{"compound": "TiSnTe₄", "space_group": "Cmc2₁, #36", "method": "DFT-HSE06", "calculated band gap [eV]": 0.57}
{"compound": "Na₂HgGeS₄", "space_group": "Fmm2, #42", "method": "DFT-r2SCAN", "volume [Å³ per atom]": 25.1}
{"compound": "Ta₅Pd", "space_group": "P4/mmm, #123", "method": "EAM (force field)", "volume [Å³ per atom]": 17.9}
{"compound": "VCrFeSi", "space_group": "F4̄3m, #216", "system": "(110) facet, d_slab = 8.0 Å", "method": "rMS-RPBEl", "remark": "doubtful", "work function [eV]": 4.48}
{"compound": "ordered Ga₀.₈Al₀.₂Sb", "space_group": "F222, #22", "system": "Si-on-Sb substitution (site 3 of 3), substitution level 1/15", "method": "DFT-PBEsol", "density of states within about 0.4 eV of the Fermi level [states/eV per atom]": 0.391}
{"compound": "NaBa3SbO6", "space_group": "R-3c", "system": "neutral Na-on-Sb antisite, 44-atom cell", "method": "DFT-PBEsol", "net spin moment of the cell [μB]": 4, "largest spin moment on one atom [μB]": 0.491}
{"compound": "Fr4RbBr5", "space_group": "Immm", "system": "(010) surface, 7.3 Å film", "method": "DFT-HSE06", "calculated band gap [eV]": 5.03}
{"compound": "Au3Cu", "space_group": "Cmmm", "method": "DFT-r2SCAN", "volume [Å³ per atom]": 16.0, "experiment": "Au3Cu (Pm-3m): volume = 15.76 Å³/atom (diffraction)"}
{"compound": "La3MnFeSb3O14", "space_group": "R-3m", "method": "DFT-r2SCAN", "density [g/cm³]": 6.347, "mean distance to the nearest neighbour [Å]": 2.040, "lattice constant a [Å]": 7.558, "lattice constant c [Å]": 17.72, "mean distance from Mn to its 2 nearest neighbours [Å]": 2.177, "mean distance from Fe to its 2 nearest neighbours [Å]": 1.958}
{"compound": "Sc₃Zn₄SnSi", "space_group": "P6̄, #174", "method": "MACE-MPA-0 (machine-learned potential)", "transverse speed of sound in a polycrystal [km/s]": 2.919, "elastic Debye temperature [K]": 367.9}
{"compound": "NiAl₂O₄", "space_group": "I4₁/amd, #141", "system": "In-on-Al substitution, substitution level 1/8", "method": "DFT-r2SCAN", "density of states within about 0.4 eV of the Fermi level [states/eV per atom]": 0.004, "net spin moment of the cell [μB]": 8, "largest spin moment on one atom [μB]": 1.663}
{"compound": "Ti4MoBi", "space_group": "C2/m", "system": "(110) surface, 12.9 Å film", "method": "v2-sregTM", "density of states within about 0.2 eV of the Fermi level [states/eV per atom]": 0.882}